{"formula": "La3Ni4Ga2 intermetallic", "sg": "C2/m", "xc": "r²SCAN", "field gradient Vzz (Ga) [×10²¹ V/m²]": 7.91, "field gradient's asymmetry (Ga)": 0.33, "quadrupole coupling size (Ga) [MHz]": 32.7, "highest NQR line (Ga) [MHz]": 16.7}
{"formula": "rubidium lithium silver fluoride (Rb4LiAg3F12)", "sg": "Im-3m", "xc": "r²SCAN", "field gradient Vzz (Rb) [×10²¹ V/m²]": -1.76, "field gradient's asymmetry (Rb)": 0.51, "quadrupole coupling size (Rb) [MHz]": 5.69, "highest NQR line (Rb) [MHz]": 2.97, "field gradient Vzz (Li) [×10²¹ V/m²]": -0.093, "field gradient's asymmetry (Li)": 0.00}
{"formula": "Sr2Ga2Al3 intermetallic", "sg": "C2/m", "xc": "r²SCAN", "field gradient Vzz (Sr) [×10²¹ V/m²]": 1.02, "field gradient's asymmetry (Sr)": 0.90, "quadrupole coupling size (Sr) [MHz]": 7.55, "highest NQR line (Sr) [MHz]": 1.17, "field gradient Vzz (Ga) [×10²¹ V/m²]": 8.26, "field gradient's asymmetry (Ga)": 0.04}
{"formula": "titanium nickel rhodium germanide (TiNiRhGe)", "sg": "I-4m2", "xc": "r²SCAN", "field gradient Vzz (Ti) [×10²¹ V/m²]": 0.49, "field gradient's asymmetry (Ti)": 0.00, "quadrupole coupling size (Ti) [MHz]": 2.92, "highest NQR line (Ti) [MHz]": 0.627, "field gradient Vzz (Ni) [×10²¹ V/m²]": -2.30, "field gradient's asymmetry (Ni)": 0.00}
{"formula": "stibivanite-2M (O5Sb2V)", "xc": "r²SCAN+U", "field gradient Vzz (V) [×10²¹ V/m²]": 6.78, "field gradient's asymmetry (V)": 0.22, "quadrupole coupling size (V) [MHz]": 8.52, "highest NQR line (V) [MHz]": 1.82, "field gradient Vzz (Sb) [×10²¹ V/m²]": -37.2, "field gradient's asymmetry (Sb)": 0.25}
{"formula": "ordered BaRhSn0.5Si0.5", "sg": "P4mm", "xc": "r²SCAN+rVV10", "field gradient Vzz (Rh) [×10²¹ V/m²]": -0.77, "field gradient's asymmetry (Rh)": 0.73, "field gradient Vzz (Sn) [×10²¹ V/m²]": -5.24, "field gradient's asymmetry (Sn)": 0.00, "field gradient Vzz (Si) [×10²¹ V/m²]": 1.50, "field gradient's asymmetry (Si)": 0.00}
{"formula": "SrAu2Al2 intermetallic", "sg": "I4/mmm", "xc": "r²SCAN", "field gradient Vzz (Sr) [×10²¹ V/m²]": -1.64, "field gradient's asymmetry (Sr)": 0.00, "quadrupole coupling size (Sr) [MHz]": 12.1, "highest NQR line (Sr) [MHz]": 2.01, "field gradient Vzz (Al) [×10²¹ V/m²]": 0.27, "field gradient's asymmetry (Al)": 0.00}
{"formula": "Ba2Zn3InAl4 intermetallic", "sg": "P-4m2", "xc": "r²SCAN", "field gradient Vzz (Ba) [×10²¹ V/m²]": 4.23, "field gradient's asymmetry (Ba)": 0.44, "quadrupole coupling size (Ba) [MHz]": 24.2, "highest NQR line (Ba) [MHz]": 12.5, "field gradient Vzz (In) [×10²¹ V/m²]": -10.2, "field gradient's asymmetry (In)": 0.00}
{"formula": "B2C2Ca", "sg": "I4/mcm", "xc": "r²SCAN", "field gradient Vzz (Ca) [×10²¹ V/m²]": -0.37, "field gradient's asymmetry (Ca)": 0.00, "quadrupole coupling size (Ca) [MHz]": 0.369, "highest NQR line (Ca) [MHz]": 0.079, "field gradient Vzz (B) [×10²¹ V/m²]": 2.66, "field gradient's asymmetry (B)": 0.13}
{"formula": "La3Ru2Ga9 intermetallic", "sg": "Immm", "xc": "r²SCAN", "field gradient Vzz (Ru) [×10²¹ V/m²]": -2.15, "field gradient's asymmetry (Ru)": 0.09, "quadrupole coupling size (Ru) [MHz]": 23.9, "highest NQR line (Ru) [MHz]": 7.16}
{"formula": "titanium tin antimonide (Ti12SnSb3)", "sg": "Pmmm", "xc": "r²SCAN", "field gradient Vzz (Sn) [×10²¹ V/m²]": -0.13, "field gradient's asymmetry (Sn)": 0.36}
{"formula": "YSc intermetallic", "sg": "Pnma", "xc": "r²SCAN", "field gradient Vzz (Y) [×10²¹ V/m²]": -0.88, "field gradient's asymmetry (Y)": 0.08, "field gradient Vzz (Sc) [×10²¹ V/m²]": -0.05, "field gradient's asymmetry (Sc)": 0.65, "quadrupole coupling size (Sc) [MHz]": 0.277, "highest NQR line (Sc) [MHz]": 0.057}
{"formula": "Ni4AlSi3", "sg": "R3", "xc": "r²SCAN", "field gradient Vzz (Al) [×10²¹ V/m²]": -0.98, "field gradient's asymmetry (Al)": 0.00, "quadrupole coupling size (Al) [MHz]": 3.46, "highest NQR line (Al) [MHz]": 1.04, "field gradient Vzz (Si) [×10²¹ V/m²]": -2.06, "field gradient's asymmetry (Si)": 0.09}
{"formula": "LaMnO6SbSr", "sg": "Pc", "xc": "r²SCAN+U", "field gradient Vzz (Sb) [×10²¹ V/m²]": 1.04, "field gradient's asymmetry (Sb)": 0.91, "quadrupole coupling size (Sb) [MHz]": 13.7, "highest NQR line (Sb) [MHz]": 3.68}
{"formula": "lanthanum yttrium titanium oxide (LaY3Ti4O12)", "sg": "Pm", "xc": "r²SCAN+U", "field gradient Vzz (La) [×10²¹ V/m²]": -10.1, "field gradient's asymmetry (La)": 0.16, "quadrupole coupling size (La) [MHz]": 50.1, "highest NQR line (La) [MHz]": 10.7}
{"formula": "C3Ge3Nb2Sc4", "sg": "C2/c", "xc": "r²SCAN", "field gradient Vzz (Nb) [×10²¹ V/m²]": 3.13, "field gradient's asymmetry (Nb)": 0.52, "quadrupole coupling size (Nb) [MHz]": 24.2, "highest NQR line (Nb) [MHz]": 3.94}
{"formula": "ordered Hg0.5Zn0.5Se0.5S0.5", "sg": "R3m", "xc": "r²SCAN+rVV10", "field gradient Vzz (S) [×10²¹ V/m²]": -0.53, "field gradient's asymmetry (S)": 0.00, "quadrupole coupling size (S) [MHz]": 0.882, "highest NQR line (S) [MHz]": 0.441}
{"formula": "calcium yttrium telluride (CaY2Te4)", "sg": "Imma", "xc": "r²SCAN+rVV10", "field gradient Vzz (Ca) [×10²¹ V/m²]": -1.09, "field gradient's asymmetry (Ca)": 0.03, "quadrupole coupling size (Ca) [MHz]": 1.08, "highest NQR line (Ca) [MHz]": 0.231}
{"formula": "lithium protactinium titanium sulfide (Li2PaTi2S6)", "sg": "C2/m", "xc": "r²SCAN", "field gradient Vzz (Li) [×10²¹ V/m²]": 0.02, "field gradient Vzz (Ti) [×10²¹ V/m²]": 0.83, "field gradient's asymmetry (Ti)": 0.36, "quadrupole coupling size (Ti) [MHz]": 4.97, "highest NQR line (Ti) [MHz]": 1.05}
{"formula": "Ca3Ag2Ga7 intermetallic", "sg": "R-3m", "xc": "r²SCAN", "field gradient Vzz (Ag) [×10²¹ V/m²]": -3.02, "field gradient's asymmetry (Ag)": 0.00}
{"formula": "Li2SO4 (lithium sulphate)", "sg": "Cmcm", "xc": "r²SCAN", "field gradient Vzz (S) [×10²¹ V/m²]": -0.51, "field gradient's asymmetry (S)": 0.35, "quadrupole coupling size (S) [MHz]": 0.857, "highest NQR line (S) [MHz]": 0.437, "experiment": "Li2SO4 (P21/c): field gradient asymmetry = 0.91 (for S, by solid-state NMR), quadrupole coupling = 0.877 MHz (for S, give or take 0.05, for ³³S, by solid-state NMR)"}
{"formula": "cerium gadolinium tantalum oxide (CeGd2TaO7)", "sg": "Cmcm", "xc": "r²SCAN+U", "field gradient Vzz (Gd) [×10²¹ V/m²]": -17.6, "field gradient's asymmetry (Gd)": 0.90, "quadrupole coupling size (Gd) [MHz]": 540, "highest NQR line (Gd) [MHz]": 304, "field gradient Vzz (Ta) [×10²¹ V/m²]": 28.5, "field gradient's asymmetry (Ta)": 0.35}
{"formula": "lanthanum gallium selenide (La2Ga2Se)", "sg": "R-3m", "xc": "r²SCAN+rVV10", "field gradient Vzz (La) [×10²¹ V/m²]": 2.41, "field gradient's asymmetry (La)": 0.00, "quadrupole coupling size (La) [MHz]": 12.0, "highest NQR line (La) [MHz]": 2.57, "field gradient Vzz (Ga) [×10²¹ V/m²]": -1.27, "field gradient's asymmetry (Ga)": 0.00}
{"formula": "V2MoO8", "sg": "Cm", "xc": "r²SCAN+rVV10", "field gradient Vzz (Mo) [×10²¹ V/m²]": 14.1, "field gradient's asymmetry (Mo)": 0.15, "quadrupole coupling size (Mo) [MHz]": 7.50, "highest NQR line (Mo) [MHz]": 2.24}